DFT results

With GGA-PBEsol, we obtain for CaTiF$_6$ (calcium hexafluorotitanate) [R$\bar{3}$, no. 148] a cell volume per atom of 17.1 Å^3/atom. Measurements on CaTiF6 (R-3m) find a volume of 16.99 Å³/atom (diffraction).
Calculations on wurtzite-stannite MgCu$_2$SiS$_4$ (under biaxial strain of +0.5% in the (001) plane) with HSE06 hybrid DFT yield an a-axis length of 7.599 Å, a unit-cell parameter b of 6.496 Å, a lattice parameter c of 6.174 Å, a ρ$_{calc}$ of 3.353 g/cm^3, an average distance from each atom to its closest neighbor of 2.219 Å and a minimum distance from Mg to its nearest neighbors of 2.436 Å. In the lab, MgCu2SiS4 (Pmn21) shows a = 7.563, b = 6.448, c = 6.179 Å (single crystal, single-crystal X-ray diffraction, on the paper's own axes). In the lab, unstrained MgCu2SiS4 (orthorhombic, Pmn21) shows a density of 3.392 g/cm³ (from X-ray cell).
Calculations on CuAl$_2$PS$_2$ [I$\bar{4}$m2, no. 119] with PET-MAD-S 1.6+D3(BJ) (machine-learned potential) yield a lowest zone-center optical phonon frequency (negative if imaginary) of 86.76 cm-1.
With mBEEF, we obtain for MoTe2 [C2/m] (remark: doubtful: it includes the strain energy of another functional's geometry) a ΔH$_f$ of -0.28 eV/atom. Experimentally, MoTe2 (P21/m) has a formation enthalpy of -84 kJ/mol (powder, 298.15 K, quoted from O'Hare and Hope).